{"compound": "zinc-blende ZnS", "space_group": "F-43m", "system": "under biaxial strain of +1.6% in the (110) plane, other dimensions fixed", "method": "PBEsol", "remark": "without LO-TO splitting", "maximum zone-center phonon frequency (no LO-TO splitting) [1/cm]": 265, "experimental value": "unstrained ZnS (F-43m): highest zone-centre phonon = 277.5 cm⁻¹ (16 K, Raman scattering)"}
{"compound": "mercury bismuth antimonide (Hg4Bi7Sb)", "space_group": "P3m1", "method": "r2SCAN", "atomic volume [Å³ per atom]": 33}
{"compound": "Fe-Rh compound FeRh4", "space_group": "I4/m", "method": "LDA", "remark": "not the ground state", "D(E) averaged from about 0.4 eV below to about 0.4 eV above EF [states/eV per atom]": 1.378, "spin polarization around the Fermi energy [%]": 4.91, "maximum site-projected spin moment [μB]": 2.601}
{"compound": "BeCu2Cl4", "space_group": "I-42m", "system": "at 4 GPa", "method": "GFN1-xTB (tight binding)", "theoretical smallest valence-to-conduction band gap at the same k-point [eV]": 3.157}
{"compound": "Cd2La2CuAgP4", "space_group": "Cm", "method": "MACE-MPA-0 (machine-learned potential)", "atomic volume [Å³ per atom]": 22}
{"compound": "rubidium rhodium sulfide (RbRhS2)", "space_group": "R-3m", "method": "r2SCAN", "crystallographic density Dx [g cm⁻³]": 4.970, "mean NN distance [angstrom]": 2.622, "a [angstrom]": 3.707, "c [angstrom]": 21.26, "⟨dNN⟩ (S site, 3-fold coordination) [angstrom]": 2.422}
{"compound": "Cs4AuCuAs2", "space_group": "C2/m", "system": "+1.5% uniaxial strain along [100]", "method": "r2SCAN", "atomic volume [Å³ per atom]": 36}
{"compound": "Ba2InAsO6", "space_group": "Fm-3m", "method": "PBEsol", "G_Hill [GPa]": 90.94, "Hill Young's modulus EH [GPa]": 226.4, "C11 [GPa]": 259.8, "C12 [GPa]": 91.60, "C44 [GPa]": 95.83, "polycrystalline Poisson's ratio ν (Hill average)": 0.244}
{"compound": "In2NBi", "space_group": "P4/nmm", "method": "PBEsol", "atomic volume [Å³ per atom]": 21}
{"compound": "V3Co4Zn", "space_group": "R-3m", "method": "MACE-MPA-0 (machine-learned potential)", "bulk modulus [GPa]": 174}
{"compound": "wurtzite InN", "space_group": "P6_3mc", "system": "+3% shear deformation between [1-100] and [0001]", "method": "rev-vdW-DF2", "remark": "without LO-TO splitting", "maximum zone-center phonon frequency (no LO-TO splitting) [1/cm]": 559, "experimental value": "InN (F-43m): highest zone-centre phonon = 457 cm⁻¹ (film, Raman scattering)"}
{"compound": "Sr-Ir-Zn compound SrIrZn", "space_group": "P-6m2", "method": "vdW-DF", "atomic volume [Å³ per atom]": 24}
{"compound": "SbSO3F", "space_group": "P2_1/m", "method": "PBEsol", "formation energy [eV per atom]": -1.5}
{"compound": "yttrium hafnium zirconium nitride (YHfZr2N)", "space_group": "P4/mmm", "system": "using the ScHfZr2N cell parameters", "method": "HSEsol+SOC", "theoretical band gap [eV]": 0.0}
{"compound": "Nb-Ni-Pt compound NbNiPt", "space_group": "C2/c", "system": "biaxial ε∥ = +4.5%, (001) plane", "method": "HSEsol", "atomic volume [Å³ per atom]": 15}
{"compound": "trirutile MgBi2O6", "system": "under uniaxial strain of +3% in the [001] direction, other dimensions fixed", "method": "r2SCAN", "mean NN distance [angstrom]": 2.102, "shortest Mg nearest-neighbour distance [angstrom]": 2.086, "longest center-to-vertex distance in the Mg coordination polyhedron [angstrom]": 2.133}